Simulation summary

Within DFT (PBEsol), Lu2Ru3Fe3Si4 in P2/m is found to have a calculated electronic band gap of 0.00 eV.

TaNBr in P-3m1 was studied in r2SCAN meta-GGA, where its calculated electronic band gap equals 0.00 eV.

Within HSE06@PBE, Rb$_3$CsCl$_3$I in #221 (uniaxial strain ε = -1% along [110]) is found to have a calculated electronic band gap of 5.38 eV.

BVSe$_4$ in #65 (at 15 GPa) was studied in r2SCAN meta-GGA, where its calculated electronic band gap equals 0.00 eV.

Within PBEsol0, Ga$_2$AlN$_3$ in #119 is found to have a calculated electronic band gap of 4.21 eV. In experiments on Ga2AlN3 (alloy, P63mc), the band gap is 4.09 eV (film, photoluminescence peak).

A sheet of Ge2PBr (+2.4% biaxial strain in its plane) was studied in HSE06 hybrid DFT, where its calculated electronic band gap equals 1.41 eV.

TaWTe$_4$ in #187 was studied in r2SCAN+rVV10, where its calculated electronic band gap equals 0.00 eV.

Sr$_2$AlNbO$_6$ in #123 was studied in DFT-LDA, where its calculated electronic band gap equals 0.41 eV.

anatase (TiO$_2$) was studied in DFT (PBEsol), where its calculated electronic band gap equals 2.09 eV. Experimentally, it has a band gap of 3.2 eV (anatase, bulk).

Within B3LYP, LiBiV$_2$O$_7$ in #5 (uniaxial strain ε = +1.6% along [001]) is found to have a calculated electronic band gap of 3.85 eV.

In2S3 in R-3c was studied in PBE0, where its calculated electronic band gap equals 1.86 eV. When In2S3 (β, I41/amd) is measured, the band gap is 2.1 eV (indirect).

Na5AgF6 in P2/m was studied in DFT (PBEsol), where its calculated electronic band gap equals 2.33 eV.